Crystal & Symmetry & System & Functional & Remark & Volume per atom [A^3/atom] & observed \\
\hline
ordered CdS$_{0.2}$Se$_{0.8}$ & I$\bar{4}$ & - & BEEF-vdW & - & 29.7 & - \\
tetragonal SiS2 & I-42d & - & PBEsol+D3 & doubtful: it relaxed to a cell whose proportions differ from the given one's by over 8% & 20.6 & volume 21.34 Å³/atom (diffraction) \\
Ba$_{2}$Sr$_{2}$AsSbBr$_{2}$ & P2/m & - & optB88-vdW & - & 37.9 & - \\
ordered PbSbO$_{2}$I$_{0.5}$Br$_{0.5}$ & Pm & - & SevenNet-0+D3(BJ) (machine-learned potential) & doubtful: it relaxed to a cell whose proportions differ from the given one's by over 8% & 22.7 & - \\
BeZnPb$_{2}$P$_{2}$As$_{2}$ & P1 & - & HSE06 hybrid DFT & - & 23.5 & - \\
Sn4S7Se & R3m & - & GGA-PBEsol & - & 23.6 & - \\
Ti2RuZn & P4/mmm & -2% uniaxial strain along [001] & rev-vdW-DF2 & - & 14.7 & - \\
TiNbVW & F$\bar{4}$3m & pressure: 3 GPa & r2SCAN+D3(BJ) & - & 15.4 & - \\
Pb$_{3}$Sn$_{3}$S$_{4}$Se$_{2}$ & P3m1 & - & N12 & - & 26.1 & - \\
CaRu$_{2}$GeP & I4mm & - & DFT-LDA & - & 16.3 & - \\
V3CN2 & Immm & - & BEEF-vdW & - & 8.9 & - \\
CrMn$_{2}$Ni & Fm$\bar{3}$m & - & PET-OMat-S (machine-learned potential) & - & 12.3 & - \\